DFT results

| Formula | Space group | Case | lab value | Functional | Result |
|---|---|---|---|---|---|
| Pb5Co2 | R-3m | in the unit cell of Pt2Pb5 | - | HSE | calculated band gap 0.00 eV |
| ZnGa2SnO6 | R3 | +1% uniaxial strain along [11-20] | - | HSE | volume 10.5 Å³/atom |
| SnS2 | R-3m | - | SnS2 (P-3m1): smallest direct gap = 2.88 eV (optical measurement) | r2SCAN+rVV10 | calculated smallest direct gap 1.963 eV |
| TiMoPbC | P63mc | - | - | PET-OMat-S (machine-learned potential) | volume 15.7 Å³/atom |